DFT results

crystal, symmetry, system, theory, result, experimental value
monoclinic ordered AgIn0.5Ga0.5O2, "P2/m, No. 10", -, DFT (r2SCAN), "electrons' distance to the next band at their edge 2.68 eV; holes' least distance to the next band, among the states near their edge 0.15 eV; hole mass in the lightest direction 0.76 mₑ; hole mass in the heaviest direction 1.96 mₑ; distance from the holes' edge to the other spin's 0.00 eV; holes' distance to the next band at their edge 0.17 eV", -
orthorhombic copper zinc tin sulphide (Cu2ZnSnS4), "Pmn21, No. 31", -, hybrid DFT (HSE06), calculated band gap 1.3 eV, -
tetragonal Hf3Si(110) surface, "P42/n, No. 86", -, DFT (r2SCAN), surface energy 2.1 J/m², -
Co14Au, P42/mnm, -, DFT (r2SCAN), energy of the cheapest swap of two unlike atoms -0.86 eV, -
diaspore (aluminium oxide hydroxide), "Pnma, No. 62", -, DFT (r2SCAN), calculated least direct gap 6.58 eV, -
orthorhombic La2Pd5Cu5(103) surface, "Pmmm, No. 47", -, DFT (r2SCAN), surface energy 1.5 J/m², -
orthorhombic Ba2BiInSe5, "Cmc21, No. 36", -, hybrid DFT (HSE06), calculated least direct gap 2.09 eV; calculated band gap with spin-orbit coupling 1.65 eV, "optical gap = 1.4 eV (powder, 298 K, diffuse reflectance)"
fcc elemental rhodium, -, -, DFT (r2SCAN), volume 14 Å³ per atom, volume = 13.75 Å³/atom (diffraction)
tetragonal Li2LaGe2(112) surface, "I4/mmm, No. 139", -, DFT (r2SCAN), adsorption energy of whole NH3 in r2SCAN -0.78 eV, -
monoclinic NaIn(SeO4)2, "C2/m, No. 12", -, r2SCAN+rVV10, density 4.27 g/cm³; energy above competing phases -18 meV/atom; cohesive energy 3.88 eV/atom, -
YSc2Sn, Cmcm, -, DFT (r2SCAN), shear modulus 42 GPa; Young's modulus 104 GPa, -
PtBiSb, P213, (211) surface, r2SCAN+rVV10, surface energy 1.1 J/m², -